Computed values

SnPbSi2O8 [Pmmm] / DFT-PBEsol / volume 10.4 Å³/atom
monoclinic ZnMgSi₂N₄ [Pc] / r²SCAN+rVV10 / volume 10.4 Å³/atom
monoclinic ZnSiO₃ [C2/m] / rigid-ion Morse (force field) (remark: doubtful: it relaxed to a cell whose proportions differ from the given one's by over 8%) / volume 10.8 Å³/atom; vs expt.: ZnSiO3 (C2/c): volume = 11.05 Å³/atom (diffraction)
monoclinic GaInNSb [Cm] / DFT-PBE / volume 20.8 Å³/atom
trigonal CoBr₂ [P3̄m1] / rVV10 / volume 24.6 Å³/atom
PdNi [P-6m2] / DFT (LDA) / volume 12.4 Å³/atom
β-Ti / MS2 / volume 17.2 Å³/atom; vs expt.: volume = 17.68 Å³/atom (298 K, diffraction)
CuSnF6 [R-3] / PET-OMat-S (machine-learned potential) / volume 14.0 Å³/atom; vs expt.: volume = 13.12 Å³/atom (diffraction)
Nb2CoCu [P4/mmm] / DFT-r2SCAN / volume 14.9 Å³/atom
antiperovskite InSc₃N, (001)-plane biaxial strain: -4.5% / PET-MAD-S 1.6 (machine-learned potential) / volume 16.6 Å³/atom; vs expt.: unstrained InSc3N (Pm-3m): volume = 17.60 Å³/atom (diffraction)
orthorhombic Mn₄Mg₃O₇ [Immm], (100)-plane biaxial strain: -2.4% / rigid-ion Morse (force field) / volume 10.0 Å³/atom
orthorhombic Ca₃AsSb [Pmm2], (001)-plane biaxial strain: +2% / vdW-DF-cx / volume 36.4 Å³/atom
HfTi3N4 [R-3m] / DFT-PBEsol / volume 9.8 Å³/atom
B2 CoHf / DFT-r2SCAN / volume 15.8 Å³/atom; vs expt.: volume = 15.84 Å³/atom (diffraction)
monoclinic Hf₂P₃I₃ [Pm], (001)-plane biaxial strain: +1.6% / PBE+D3(BJ) / volume 25.4 Å³/atom
trigonal SnTiS₃Se [P3m1] / DFT (LDA) / volume 20.3 Å³/atom
cubic Au₃Y₃Sb₄ [I4̄3d], (001)-plane biaxial strain: +2.4% / PET-MAD-S 1.6 (machine-learned potential) / volume 24.9 Å³/atom; vs expt.: unstrained Au3Y3Sb4 (I-43d): volume = 23.66 Å³/atom (diffraction)
InGa2PAs2 [P3m1] / DFT-PBE / volume 24.6 Å³/atom
PbHfO3 [Amm2] / DFT-PBE / volume 14.6 Å³/atom; vs expt.: PbHfO3 (Pbam): volume = 14.12 Å³/atom (diffraction)
rhombohedral HTaS₃ [R3m], 2 GPa / AM05 / volume 21.3 Å³/atom
Se [P3121] / PET-OMAD-S+D3(BJ) (machine-learned potential) / volume 22.4 Å³/atom; vs expt.: volume = 27.10 Å³/atom (diffraction)
tetragonal NiCo₃Fe₄ [I4/mmm] / DFT-r2SCAN / volume 11.5 Å³/atom
PbCdTe2 [R-3m] / PET-MAD-S 1.6 (machine-learned potential) / volume 31.5 Å³/atom
orthorhombic PtIrSi₂ [Pmn2₁], +0.5% [100] uniaxial strain / DFT-r2SCAN / volume 14.6 Å³/atom
hexagonal PbCuZr [P6₃/mmc], (0001)-plane biaxial strain: -1.2% / PET-OMAD-S (machine-learned potential) / volume 18.8 Å³/atom
monoclinic CdSr₂TeO₆ [C2/m] / PET-OMat-S (machine-learned potential) / volume 14.3 Å³/atom
monoclinic ZrGe₂SiO₈ [C2/m] / SevenNet-0+D3(BJ) (machine-learned potential) / volume 9.9 Å³/atom
tetragonal Al₂AgCo [P4/mmm], AFM, alternating (100) planes / DFT (LDA) / volume 13.2 Å³/atom
trigonal ordered AlP₀.₅As₀.₅ [P3m1] / DFT-PBE / volume 22.1 Å³/atom
tetragonal TaHfC₂ [P4/mmm], 20 GPa / PET-OMAD-S (machine-learned potential) / volume 10.8 Å³/atom
hexagonal LaCl3 [P63/m], +2.4% biaxial strain in the (0001) plane / MACE-MPA-0 (machine-learned potential) / volume 28.1 Å³/atom
orthorhombic Al₃NiRu₂ [Pmmm], +1.5% [100] uniaxial strain / DFT-PBE / volume 13.2 Å³/atom